Simulation summary

compound	symmetry	case	experimental value	functional	remark	result
LaLuAl2O6	P-3m1	(11-20) plane strained biaxially by +2.25%	-	r²SCAN	-	strain normal to the (11-20) plane -2.694 %
MgMnGeO5	C2/c	-	-	PBE+U	-	volume 11 Å³/atom
LiTaO3	R-3c	-	LiTaO3 (R3c): bulk modulus = 125.9 GPa (single crystal, 298 K, constant E, Reuss value from measured single-crystal elastic constants)	SevenNet-0 (machine-learned potential)	-	bulk modulus 138 GPa
RbInZr2O6	I-42m	-	-	revPBE	-	calculated band gap 1.5 eV
La2FeNiGa4	Amm2	(001) plane strained biaxially by +3.6%	-	PBE	-	magnetic moment 0.3 μB/atom
KPtS6I	P312	-	-	PBEsol	-	density 3.800 g/cm³; mean distance to the nearest neighbour 2.456 Å; lattice constant a 6.144 Å; lattice constant c 7.399 Å; mean distance from the Pt site to its 6 nearest neighbours 2.346 Å
GeHfO4	P21/m	-	-	PBE	-	electron effective mass 0.70 m_e
GeSnSbCl	Amm2	-	-	PBEsol	-	density of states within about 0.2 eV of the Fermi level 0.455 states/eV per atom; mean Fermi velocity 6.344 10⁵ m/s
ZB GaAs	-	-3% (001) biaxial strain, out-of-plane dimension fixed	-	PBE	-	mean distance to the nearest neighbour 2.448 Å; shortest distance from Ga to its first shell of neighbours 2.448 Å; longest distance from Ga to its first shell of neighbours 2.448 Å
ScTeCl	-	two-dimensional crystal, uniaxial Δa/a_0 = +2% at fixed transverse dimensions, with a the shortest lattice vector	-	PBEsol	-	electron affinity 4.9 eV
B2 CsCl	-	-	band gap = 8.3 eV	HSE06@PBE	-	calculated band gap 6.3 eV
In3GaTe2Se2	F222	external pressure of 1.5 GPa	-	LDA	-	calculated band gap 0.0 eV
ferroelectric LiNbO3	R3c	-1.2% [0001] uniaxial strain	-	PBE	doubtful	electron effective mass 1.11 m_e
Co	Im-3m	-	Co (Im-3m): ordered moment = 1.7 μB (film, for Co)	PBE	-	density of states within about 0.2 eV of the Fermi level 1.513 states/eV per atom; mean Fermi velocity 3.180 10⁵ m/s; spin polarisation near the Fermi level -80.77 %; largest spin moment on one atom 1.779 μB
cubic perovskite YAlO3	-	-	-	PBE	-	electron effective mass 0.46 m_e
ordered InAs0.75P0.25	P-43m	(001) plane strained biaxially by +1.6%	-	GFN1-xTB (tight binding)	-	lowest optical phonon at the zone centre (negative if imaginary) 21.82 cm⁻¹
LiDy4MnCd2	R-3m	-	-	SevenNet-l3i5 (machine-learned potential)	-	shear modulus (Hill average) 11.89 GPa; Young's modulus (Hill average) 32.83 GPa; elastic constant C11 76.61 GPa; elastic constant C12 43.85 GPa; elastic constant C13 37.46 GPa; elastic constant C33 44.69 GPa
Na6CSe	R-3m	-	-	PBEsol	-	calculated band gap 0.0 eV
CuPt-ordered InP0.5As0.5	-	uniaxially strained by +1% along [0001], zero transverse strain	-	PET-MAD-S 1.6+D3(BJ) (machine-learned potential)	-	lowest optical phonon at the zone centre (negative if imaginary) 47.63 cm⁻¹
MgCdGe2O6	R3	-	-	HSE06@PBE	-	calculated band gap 3.9 eV
hcp Ag	-	-	volume = 17.81 Å³/atom (diffraction)	PBEsol	-	volume 17 Å³/atom
baddeleyite-type TiO2	-	external pressure of 6 GPa	-	r²SCAN	-	enthalpy relative to the fluorite structure -226.6 meV/atom
TiCo	Pm-3m	-	bulk modulus = 154 GPa	EAM (force field)	not the ground state	bulk modulus 129 GPa
Li3P	P6/mmm	-	-	PBE	doubtful	lowest optical phonon at the zone centre (negative if imaginary) 91.17 cm⁻¹
Mg3S2Se	I-4m2	-	-	LDA	-	shear modulus (Hill average) 19.25 GPa; Young's modulus (Hill average) 51.75 GPa; elastic constant C11 86.52 GPa; elastic constant C12 31.37 GPa; elastic constant C13 48.47 GPa
CrB-type CuZr	-	(100) plane strained biaxially by +1.5%	-	PBEsol	-	calculated band gap 0.0 eV
TiCoCuNi	P4mm	-	-	PBEsol	-	density 8.050 g/cm³; mean distance to the nearest neighbour 2.434 Å; lattice constant a 3.033 Å; lattice constant c 5.134 Å; mean distance from the Ni site to its 13 nearest neighbours 2.624 Å
HfRhSiP	P4/nmm	-	-	PET-OMAD-S (machine-learned potential)	-	formation energy -0.8 eV/atom
YIn2GaO6	P-6m2	-	-	MACE-MPA-0 (machine-learned potential)	-	elastic constant C44 52.97 GPa; Poisson's ratio (Hill average) 0.355; longitudinal speed of sound in a polycrystal 5.949 km/s; transverse speed of sound in a polycrystal 2.820 km/s; elastic Debye temperature 395.3 K
ordered Hf0.25Ti0.75O2	Cmmm	(100) plane strained biaxially by -1.5%	-	GFN1-xTB (tight binding)	-	hole mass (harmonic mean over directions) 0.808 m_e; energy relative to the unstrained cell 4.629 meV/atom; mean in-plane stress, positive in tension -5.306 GPa
InGa3Te4	P3m1	-	-	HSE06@PBE	-	calculated smallest direct gap 0.840 eV
rock-salt AgCl	Fm-3m	+1.6% biaxial strain in the (111) plane	unstrained AgCl (Fm-3m): band gap = 3.2 eV (indirect)	WC+SOC	-	calculated band gap 0.6 eV